Simulation summary

Sc6InN7 in R-3m; PBE (remark: doubtful: the gap is so narrow that the bands may be inverted); effective mass of electrons 0.32 mₑ
TiCr₂Sn₆ in C222; SevenNet-l3i5 (machine-learned potential); heat of formation 0.16 eV atom⁻¹
MnFeCo₂ in P4/mmm; MACE-MPA-0 (machine-learned potential) (remark: without LO-TO splitting); highest phonon wavenumber at q = 0 (without LO–TO splitting) 251 cm-1
Ga₂AlN₃ in P3m1, +1% biaxial strain in the (11-20) plane; PBEsol; strain along the (11-20) plane normal -0.599 %
rock salt ZrN in Fm-3m; PBEsol; C44 120.3 GPa; ν_VRH 0.256; polycrystalline P-wave velocity 8.062 km s⁻¹; shear sound speed (polycrystalline) 4.617 km s⁻¹; Θ_D (elastic) 670.7 K [expt.: C44 = 138 GPa (295 K, neutron scattering), Poisson's ratio = 0.25, Debye temperature = 515 K (B1, calorimetric, computed per mole of metal atoms only, low-temperature specific heat)]
hexagonal Ta₅Si₃, +2% biaxial strain in the (0001) plane; PBE; volume 16.6 Å³/atom [expt.: unstrained Ta5Si3 (I4/mcm): volume = 15.44 Å³/atom (diffraction)]
Co₉Cu in Amm2; PBE; net magnetization 1.46 μB/atom
RuCo₃GeSi₃ in R3; PET-OMat-S (machine-learned potential); C44 95.06 GPa; ν_VRH 0.294; polycrystalline P-wave velocity 6.505 km s⁻¹; shear sound speed (polycrystalline) 3.514 km s⁻¹; Θ_D (elastic) 511.6 K
Eu2STe in R-3m; PET-OMat-S (machine-learned potential); C44 38.58 GPa; ν_VRH 0.221; polycrystalline P-wave velocity 3.524 km s⁻¹; shear sound speed (polycrystalline) 2.108 km s⁻¹; Θ_D (elastic) 223.8 K
TiNbO4 in Cmmm, -2.25% uniaxial strain along [100], other dimensions held; PBEsol; mean nearest-neighbour distance 1.961 Å; shortest Nb nearest-neighbour distance 1.972 Å; distance from Nb to its farthest first-shell neighbor 2.034 Å
CrTiCN in Cm, -0.75% biaxial strain in the (001) plane; PBEsol; a-axis lattice constant 5.024 Å; lattice parameter b 2.969 Å; length of lattice vector c 5.058 Å; mass density 5.887 g/cm^3; mean nearest-neighbour distance 2.043 Å; shortest N nearest-neighbour distance 2.075 Å
Mo₂IrCo in P3m1; r2SCAN+rVV10; DOS within ~0.2 eV of E_F 0.796 states/eV per atom; Fermi velocity averaged over the Fermi surface 4.076 10⁵ m/s; spin polarization near E_F -16.19 %; maximum site-projected spin moment 1.525 μB
SnSi₂C₃ in I-4m2, -1.2% biaxial strain in the (001) plane; PBEsol; directional harmonic mean hole mass ⟨1/m_h*⟩⁻¹ 0.439 mₑ; E_strained − E_unstrained 3.926 meV per atom; average in-plane stress (σ_xx + σ_yy)/2 (tensile > 0) -4.310 GPa
SnGeTe2 in Cm; PBEsol (remark: without LO-TO splitting); highest phonon wavenumber at q = 0 (without LO–TO splitting) 147 cm-1
Y₂TaNbO₈ in P2; vdW-DF2; theoretical smallest direct gap 3.742 eV
CuSbS₂ in Amm2; PET-OMAD-S (machine-learned potential) (remark: without LO-TO splitting); highest phonon wavenumber at q = 0 (without LO–TO splitting) 283 cm-1 [expt.: CuSbS2 (chalcostibite, Pnma): highest zone-centre phonon = 335 cm⁻¹ (film, Raman)]
PbHgS2 in P3m1; r2SCAN (remark: doubtful: it includes the strain energy of another functional's geometry); heat of formation -0.23 eV atom⁻¹
VWN₂Se₂ in P4/mmm, -1.5% biaxial strain in the (001) plane; r2SCAN+rVV10; net magnetization 0.30 μB/atom
Sn₃C₂Ge in P3m1; PET-OMAD-S (machine-learned potential); lowest optical-branch frequency at the BZ center (negative for an imaginary mode) 19.97 cm-1
HfNb₄C₂N₃ in R3m, at 8 GPa; BLYP; DOS within ~0.2 eV of E_F 0.326 states/eV per atom
Sn₃SeTe₂ in P-3m1, on the lattice of Pb3SeTe2; PET-OMAD-S (machine-learned potential); lowest optical-branch frequency at the BZ center (negative for an imaginary mode) -48.93 cm-1
GaB3As2Sb2 in P3m1; PBEsol; volume 17.9 Å³/atom
SnSi₄C₅ in I-4; PBEsol; theoretical E_gap 1.53 eV
Mo₃O₅Se₄ in Amm2; PBEsol; theoretical E_gap 0.00 eV
fcc Co; WC; net magnetization 1.66 μB/atom [expt.: saturation moment per atom = 1.7 μB (fcc, approximate value)]
MoZr₂TiSi₈ in Amm2, +2.4% shear strain between [100] and [001]; r2SCAN; mean nearest-neighbour distance 2.513 Å; shortest Si nearest-neighbour distance 2.360 Å; distance from Si to its farthest first-shell neighbor 3.174 Å
SnSiC₂ in P3m1, -2.25% biaxial strain in the (0001) plane; PBEsol; E_strained − E_unstrained 17.80 meV per atom; average in-plane stress (σ_xx + σ_yy)/2 (tensile > 0) -10.12 GPa
GaAs in P6₃/mmc; PBE+D3(BJ); volume 19.0 Å³/atom [expt.: GaAs (F-43m): volume = 22.59 Å³/atom (diffraction)]
SnNbMoSe₆ in P3m1; rev-vdW-DF2; heat of formation -0.47 eV atom⁻¹
SnSe, sheet; PBE; E_vac − E_VBM 4.34 eV
Zn5S3SeTe in C222; vdW-DF-cx; effective mass of electrons 0.13 mₑ
Lu₃ScV₄O₁₆ in C222; PBE+U; net magnetization 0.00 μB/atom